Simulation summary

According to MACE-MPA-0 (machine-learned potential), AgIn6Sb in P4/mmm (remark: doubtful: it relaxed to a cell whose proportions differ from the given one's by over 8%; without LO-TO splitting) has a top optical phonon of 104 cm-1.
According to rVV10, C4H6N4O4 in R-3 has a volume of 9.1 Å³/atom. When C4H6N4O4 (R-3) is measured, the volume is 9.41 Å³/atom (293 K, diffraction).
At the DFT (LDA) level, BiPPb₄S in I4mm (under 1 GPa pressure) (remark: doubtful) shows a density of states within about 0.2 eV of the Fermi level of 0.172 states/eV per atom.
At the MACE-MPA-0 (machine-learned potential) level, Ti2WSn in Cmcm shows a volume of 16.9 Å³/atom.
At the PET-OMat-S (machine-learned potential) level, C14 TaCo2 in P63/mmc (+1% biaxial strain in the (0001) plane) shows a volume of 12.8 Å³/atom. As measured, unstrained TaCo2 (Fd-3m) has a volume of 12.59 Å³/atom (diffraction).
According to hybrid DFT (HSE06), intermetallic Ru₃Pt₂PdNi₆ in Pmm2 (in the Fe₃Pt₂PdNi₆ lattice) has a density of states within about 0.4 eV of the Fermi level of 0.942 states/eV per atom.
At the DFT-PBEsol level, barium gold copper arsenide (Ba₂AuCuAs₂) in P-6m2 (under 6 GPa pressure) shows a volume of 23.7 Å³/atom.
According to DFT-PBEsol, CuIn₃P₂Te₂ in P-4m2 has an elastic constant C44 of 33.76 GPa, a Poisson's ratio (Hill average) of 0.310, a longitudinal speed of sound in a polycrystal of 4.080 km/s, a transverse speed of sound in a polycrystal of 2.141 km/s and an elastic Debye temperature of 236.3 K.